* orthorhombic Ba$_3$Be$_4$Si$_4$B$_4$O$_{21}$ in Pmn2$_1$: DFT (r2SCAN) volume 10.6 Å³/atom
* orthorhombic Sr$_2$AgO$_3$ in Immm: DFT (r2SCAN) volume 15.7 Å³/atom
* tetragonal TaNb$_2$O$_3$ in P4/mmm: DFT (r2SCAN) volume 12.5 Å³/atom
* Ba8AgP5 in P2221: DFT (r2SCAN) volume 34.2 Å³/atom
* trigonal Hg$_3$O in P3$_1$21: r2SCAN+D4 volume 20.5 Å³/atom
* LiGa2AlAs2Te2 in Pmc21: r2SCAN+rVV10 volume 25.7 Å³/atom
* orthorhombic ZnSe in Amm2: r2SCAN+rVV10 volume 23.4 Å³/atom [observed: ZnSe (F-43m): volume 22.55 Å³/atom (diffraction)]
* triclinic Cs$_3$SrBiZrTe$_3$ in P$\bar{1}$: DFT (r2SCAN) volume 48.5 Å³/atom
* Ca4YScN4 in R3m: DFT (r2SCAN) volume 20.2 Å³/atom
* orthorhombic InSn$_3$As in Imm2: r2SCAN+rVV10 volume 32.2 Å³/atom
* monoclinic Ga$_3$BN$_2$ in P2$_1$/c: hybrid DFT (HSE06) volume 15.2 Å³/atom
* monoclinic TiSnS$_4$ in P2/m: rev-vdW-DF2 volume 21.1 Å³/atom
* K3MgP in P4/nmm: DFT (r2SCAN) volume 43.0 Å³/atom
* hexagonal PdAs in P6$_3$/mmc: DFT (r2SCAN) volume 17.4 Å³/atom
* hexagonal ScMoN$_2$ in P6$_3$/mmc: DFT (PBEsol) volume 10.2 Å³/atom
* tetragonal NiPtS$_2$ in P4$_2$/m: DFT (r2SCAN) volume 15.9 Å³/atom
* tetragonal ordered BeSe$_{0.8}$S$_{0.2}$ in I$\bar{4}$m2: r2SCAN+rVV10 volume 16.5 Å³/atom
* triclinic Nb$_3$V$_5$O$_{20}$ in P1: r2SCAN+U volume 15.8 Å³/atom
* Tl3InTeSe3 in Cm: r2SCAN+rVV10 volume 29.4 Å³/atom
* orthorhombic LiAgSn$_2$Si$_3$As$_6$ in I222: r2SCAN+rVV10 volume 23.3 Å³/atom
* cubic ScSb in F$\bar{4}$3m: r2SCAN+rVV10 volume 35.3 Å³/atom [observed: ScSb (Fm-3m): volume 24.87 Å³/atom (diffraction)]
* triclinic V$_2$Mo$_2$O$_{11}$ in P1: r2SCAN+U volume 13.2 Å³/atom
* trigonal Ir$_2$WO$_6$ in P321: r2SCAN+U volume 10.7 Å³/atom
* ScZr3MoTc7 in Cm: DFT (r2SCAN) volume 17.1 Å³/atom